Computed values

Compound & Symmetry & Case & Functional & Remark & Result & measured \\
\hline
Rb2CuCl2Br2 & Cmce & - & DFT (PBEsol) & - & largest on-site spin moment 0.477 μ_B & - \\
LiSc2NbO6 & R3, #146 & Ti_Nb center, 1/4 substitution & HISS & doubtful: differences from other cells or methods may come from unequal k-meshes, smearings or other settings & largest on-site spin moment 0.338 μ_B & - \\
HfFeIrGa & F-43m & (110) surface, 6.5 Å film & hybrid DFT (HSE06) & - & largest on-site spin moment 2.771 μ_B & - \\
MoO2 & Fm-3m, #225 & - & HISS & - & largest on-site spin moment 1.478 μ_B & - \\
orthorhombic MgGeN2 & - & W_Mg center, 1/8 substitution & DFT (r2SCAN) & doubtful: two programs disagree under PBEsol & largest on-site spin moment 0.894 μ_B & - \\
spinel GeCu2O4 & I41/amd, #141 & - & vdW-DF2 & doubtful: the run may have ended in a false, metastable or unconverged electronic or spin state & largest on-site spin moment 0.001 μ_B & ordered moment 0.89 μB (for Cu, roughly, at 2 K, by neutron diffraction, on a powder) \\
La2ZnVO6 & R-3, #148 & - & DFT (r2SCAN) & - & largest on-site spin moment 0.834 μ_B & - \\
BaRh2F12 & P-1, #2 & freestanding sheet, 1 layer thick & HSE06+D3(BJ) & - & largest on-site spin moment 1.138 μ_B & - \\
PaCl4 & I41/amd & (001) surface, 7.5 Å film & hybrid DFT (HSE06) & - & largest on-site spin moment 0.910 μ_B & - \\
SbFeO2F2 & C2/c & - & vdW-DF2 & - & largest on-site spin moment 3.916 μ_B & - \\
SrNi2F6 & C2/m, #12 & - & DFT (PBEsol) & - & largest on-site spin moment 1.693 μ_B; median photon energy hν for optical transitions 11.60 eV & - \\
calcite-type FeBO3 & R-3c & neutral B vacancy, 40-atom cell & DFT (PBEsol) & doubtful: the result may have an error that comes from the set-up or the analysis & largest on-site spin moment 3.517 μ_B & - \\
CuVO3 & Cm & (010) surface, 7.8 Å film & DFT (PBEsol) & - & largest on-site spin moment 0.395 μ_B & - \\
Cr2CoGaO6 & R3, #146 & - & DFT (r2SCAN) & doubtful: the moment doesn't fit the electron count, so bands are partly filled on this k-mesh & largest on-site spin moment 2.989 μ_B & - \\
BaSrCrO4 & P21/m, #11 & (0 1 0) surface plane, 8.7 Å thick film & HISS & - & largest on-site spin moment 1.637 μ_B & - \\
Rb2RhCo2S4 & Fmmm & (110) surface, 7.4 Å film & HISS & - & largest on-site spin moment 1.954 μ_B & - \\